According to MS2, AlNb4C3 (P6_3/mmc) has a bulk elastic modulus of 228 GPa.

According to r2SCANh, ScAlO3 perovskite (Pnma) has a bulk elastic modulus of 234 GPa. As measured, ScAlO3 (Pnma) has a bulk modulus of 218 GPa (isothermal equation of state from diffraction to 5.2 GPa).

According to r2SCAN0, CrLiGe2O6 pyroxene has a bulk elastic modulus of 115 GPa.

According to r2SCAN+D3, AlB2-type VB2 (P6/mmm) has a bulk elastic modulus of 305 GPa. In experiments on VB2 (P6/mmm), the bulk modulus is 286 GPa.

According to vdW-DF2, 2H-SnS2 (P-3m1) has a bulk elastic modulus of 28 GPa. Measurements on it find a bulk modulus of 29 GPa (berndtite, single crystal, linear P-V fit to 5 GPa, static compression).

According to PBEsol, Reuss's bound at 300 K, on the crystal relaxed again in that, PbAlO(BO3) (Pnma) has a bulk elastic modulus of 64 GPa.

According to vdW-DF2, zinc-blende HgSe (F-43m) has a bulk elastic modulus of 33 GPa. Experimentally, HgSe (F-43m) has a bulk modulus of 50 GPa.

At the revPBE level, fluorite EuF2 shows a bulk elastic modulus of 57 GPa. In experiments on it, the bulk modulus is 64.4 GPa (fluorite, single crystal, 300 K, adiabatic, from single-crystal constants, ultrasonic pulse).